First-principles data

In2GaAl2N5 in I-4m2
functional: r²SCAN+rVV10
calculated lowest direct bandgap: 1.337 eV

Ca2TaZrO6 in R3
functional: DFT (r2SCAN)
enthalpy of formation: -3.3 eV/atom

Ag8In3Sn in R3m, uniaxial [0001] strain of +1%
functional: PET-OMat-S (machine-learned potential)
E(ε) − E(0): 0.497 meV per atom
uniaxial stress σ (positive in tension): 0.752 GPa

MoCo3 in I4/mmm
functional: PBEsol+DMFT
long-time d-shell moment in the paramagnet (maximum over sites): 0.506 μ_B
maximum equal-time d-shell moment: 1.765 μ_B
quasi-particle mass in units of the bare band mass: 1.675

C14H24CoN2O15P4 in C2/c
functional: hybrid DFT (HSE06)
remark: doubtful: the run may have ended in a false, metastable or unconverged electronic or spin state
calculated electronic band gap: 3.5 eV

Ta6W5Nb in Immm, -1.5% biaxial strain in the (001) plane, other dimensions held
functional: DFT (r2SCAN)
average nearest-neighbour interatomic distance: 2.759 angstrom
shortest Nb–neighbor distance in the first coordination shell: 2.773 angstrom
longest Nb bond length in the first coordination shell: 2.810 angstrom

V3MoC4 in Imma
functional: GFN1-xTB (tight binding)
E − E(P4/mmm ordering): -18.34 meV per atom

HfZrSiO6 in I4mm, in the unit cell of HfZrTiO6
functional: MS-B86bl
calculated lowest direct bandgap: 1.283 eV

Pb2Sn2HgS5 in Cm, Cm order with 14% unlike pairs
functional: DFT (PBEsol)
volume per atom: 25 Å³/atom

Sc5GaTe4 in I4/m
functional: DFT (LDA)
remark: doubtful: it includes the strain energy of another functional's geometry
enthalpy of formation: -1.1 eV/atom

SiO2 in P21/c
functional: DFT (PBEsol)
volume per atom: 13 Å³/atom
measured: SiO2 (P3221): volume 12.55 Å³/atom (diffraction)

C10H6Tl2F4N4 in C2/m
functional: HSE06+D3
ρ_calc: 3.253 g cm⁻³
average nearest-neighbour interatomic distance: 1.373 angstrom
unit-cell edge length a: 10.50 angstrom
b lattice parameter: 9.710 angstrom
c: 6.683 angstrom
cell angle beta (conventional cell): 92.61 °

LaYAl2 in Fm-3m
functional: PET-OMat-S (machine-learned potential)
elastic-constant Debye temperature TD: 303.5 K

Ru3Co2Rh3 in Pmm2
functional: DFT (PBEsol)
longest Ru bond length in the first coordination shell: 2.664 angstrom

LiIn2S3I in Cm
functional: rSCAN
me*: 0.29 mₑ

NS2 in P42nm, at a pressure of 4 GPa
functional: PBEsol+D3
calculated lowest direct bandgap: 1.359 eV

VWFe in P4/nmm
functional: MACE-MPA-0 (machine-learned potential)
modulus of rigidity (Hill average): 99.52 GPa
Hill Young's modulus EH: 263.2 GPa
elastic stiffness c11: 357.9 GPa
elastic stiffness c12: 184.5 GPa
elastic stiffness c13: 191.9 GPa
elastic stiffness c33: 374.4 GPa

CoNi5 in P-62m
functional: EAM (force field)
volume per atom: 11 Å³/atom

Fe6InGe in P4/mmm
functional: r²SCAN+rVV10
N(E) within ~0.2 eV of EF: 0.468 states/eV per atom
spin polarisation in the vicinity of the Fermi level: -7.29 %
highest spin moment of any atom: 2.754 μ_B

AlGa in R-3m, -0.5% (0001) biaxial strain
functional: DFT (r2SCAN)
remark: doubtful: the k-mesh, or the interpolation on it, may be too coarse; without LO-TO splitting
highest phonon wavenumber at q = 0 (without LO–TO splitting): 272 1/cm

Ga7AlTeSe7 in P3m1, at a pressure of 4 GPa
functional: HSE06+D3
volumetric strain: -10.82 %

CoRu3Cu4 in P4mm
functional: revTPSS
N(E) within ~0.2 eV of EF: 0.793 states/eV per atom

Tl2WF6 in P-3m1
functional: DFT (r2SCAN)
volume per atom: 17 Å³/atom

tetragonal zircon BiVO4, uniaxial [001] strain of +2.25%
functional: DFT (LDA)
volume per atom: 14 Å³/atom
measured: unstrained BiVO4 (I41/amd): volume 14.63 Å³/atom (diffraction)

alpha-WCl6, at a pressure of 6 GPa
functional: vdW-DF-C09
directionally averaged hole effective mass (harmonic mean): 0.543 mₑ

Cs2KInH4 in Cm
functional: SevenNet-0 (machine-learned potential)
enthalpy of formation: -0.2 eV/atom

SnH2F2 in C2/c, at a pressure of 2 GPa
functional: HSE06+D3
remark: doubtful: it relaxed to a cell whose proportions differ from the given one's by over 8%
calculated lowest direct bandgap: 7.030 eV
directionally averaged hole effective mass (harmonic mean): 0.916 mₑ

Rh10SnGe5 in Pm
functional: hybrid DFT (HSE06)
N(E) within ~0.4 eV of EF: 0.359 states/eV per atom

rocksalt YN in Fm-3m, -0.5% (111) biaxial strain
functional: DFT (PBEsol)
remark: doubtful: the gap is so narrow that the bands may be crossed or inverted
calculated electronic band gap: 0.0 eV
measured: unstrained YN (Fm-3m): band gap 1.5 eV

delafossite AgInO2, sheared by +1.2% between the [11-20] and [0001] axes
functional: hybrid DFT (HSE06)
calculated electronic band gap: 1.6 eV
measured: unstrained AgInO2 (3-layer polytype, R-3m): band gap 2.05 eV (powder, diffuse reflectance)

V2TiWS8 in Pmm2
functional: r²SCAN+D3(BJ)
N(E) within ~0.4 eV of EF: 0.345 states/eV per atom
spin polarisation in the vicinity of the Fermi level: 26.23 %
modulus of rigidity (Hill average): 31.55 GPa
Hill Young's modulus EH: 79.00 GPa
highest spin moment of any atom: 0.875 μ_B
VRH Poisson's ratio: 0.252

Ag4WO5 in I4/m, -1% (001) biaxial strain
functional: PET-OMat-S (machine-learned potential)
E(ε) − E(0): 0.722 meV per atom
average of the two in-plane principal stresses (tension taken as positive): -0.816 GPa